First-principles data

crystal, symmetry, case, experiment, method, remark, result
In2Al2Te3S3, Cm, -, -, PET-MAD-S 1.6+D3(BJ) (machine-learned potential), -, volume per atom 28 Å³ per atom
Ba5In, P4/mmm, "+2.4% biaxial strain in the (100) plane, other dimensions held", -, MACE-MPA-0 (machine-learned potential), without LO-TO splitting, highest-frequency Γ mode without LO–TO splitting 79 1/cm
YCoBN, P4/nmm, -, -, hybrid DFT (HSE06), -, computed energy gap 0.0 eV
In5AlN6, R3, -, -, SevenNet-0 (machine-learned potential), -, lowest zone-centre optic mode frequency (negative when imaginary) 87.12 1/cm
ZrAgZn2, Fm-3m, -, -, hybrid DFT (HSE06), -, N(E) within ~0.2 eV of EF 0.362 states/eV per atom; average band velocity magnitude at EF 6.570 10⁵ m/s
Hf2ZnN, P63/mmc, -, -, PET-OMat-S (machine-learned potential), -, lowest zone-centre optic mode frequency (negative when imaginary) 39.32 1/cm
LiHfPtIn, F-43m, -, -, PET-OMAD-S (machine-learned potential), -, "lowest zone-centre optic mode frequency (negative when imaginary) 132.5 1/cm; mean κ_lat (T = 300 K) 7.216 W/m·K; κl,avg (300 K, no isotope scattering) 7.285 W/m·K"
InGaS2, I4/mcm, -, -, DFT (PBEsol), -, C33 110.2 GPa; C44 23.71 GPa; νH 0.232; polycrystalline longitudinal sound velocity 3.956 km/s; isotropic aggregate VS 2.338 km/s; Debye temperature from elastic constants 274.1 K
ScRhAu2, P4/mmm, uniaxial strain ε = +3% along [110], -, hybrid DFT (HSE06), without LO-TO splitting, highest-frequency Γ mode without LO–TO splitting 223 1/cm
AgPdZn2, P4/mmm, -, -, PET-OMAD-S (machine-learned potential), doubtful: it relaxed to a cell whose proportions differ from the given one's by over 8%, volume per atom 14 Å³ per atom
BeSe, P42/mnm, -, -, hybrid DFT (HSE06), -, volume per atom 18 Å³ per atom
IrRhPt10, I4/mmm, -, -, DFT (r2SCAN), -, cell parameter a 3.917 Å; c-axis lattice parameter 23.57 Å; crystal density 20.63 g cm⁻³; average distance from each atom to its closest neighbor 2.745 Å; shortest bond length from Rh to its first coordination sphere 2.720 Å; maximum first-shell Rh–neighbour separation r_max 2.769 Å
Sn2TaS3Te3, P3m1, -, -, hybrid DFT (HSE06), -, N(E) within ~0.2 eV of EF 0.432 states/eV per atom
CaZn3SeTe3, R3m, at 4 gigapascals, -, hybrid DFT (HSE06), -, computed lowest direct bandgap 2.529 eV
Co7Ga, Fm-3m, -, -, HSE12, doubtful: the cell isn't fully relaxed; without LO-TO splitting, highest-frequency Γ mode without LO–TO splitting 291 1/cm
In3GaAs4, R3m, -, "In3GaAs4 (alloy, F-43m): band gap = 0.57 eV (13 K, photoluminescence)", hybrid DFT (HSE06), -, computed energy gap 0.3 eV
NbCo2Zn, Fm-3m, "biaxial ε∥ = +2.4%, (001) plane", -, optB88-vdW, -, N(E) within ~0.2 eV of EF 0.774 states/eV per atom; average band velocity magnitude at EF 2.219 10⁵ m/s; spin polarization P close to the Fermi level 25.53 %; largest local magnetic moment (spin contribution) 0.422 μ_B
Ag2Al2Se2TeS, P1, -, -, DFT (r2SCAN), -, volume per atom 25 Å³ per atom
Fe2Ga2S5, P-3m1, -1.2% uniaxial strain along [11-20], -, r2SCAN+rVV10, not the ground state, magnetic moment 0.9 μB/atom
CuAlS2, P-4m2, -, "CuAlS2 (chalcopyrite, I-42d): density = 3.47 g/cm³", DFT (r2SCAN), -, cell parameter a 3.707 Å; c-axis lattice parameter 5.322 Å; crystal density 3.512 g cm⁻³; average distance from each atom to its closest neighbor 2.276 Å
K2OsO2Br3Cl, Fmm2, -, -, hybrid DFT (HSE06), -, volume per atom 28 Å³ per atom
AuFe2Zn, P4/mmm, -, -, hybrid DFT (HSE06), -, lowest zone-centre optic mode frequency (negative when imaginary) 107.0 1/cm
CsAsH2, Cm, -, -, DFT (PBEsol), -, computed energy gap 1.5 eV
La4Pd2Zn2BC, I4/mmm, uniaxial strain ε = -1.2% along [100], -, DFT (PBEsol), -, lowest zone-centre optic mode frequency (negative when imaginary) -31.23 1/cm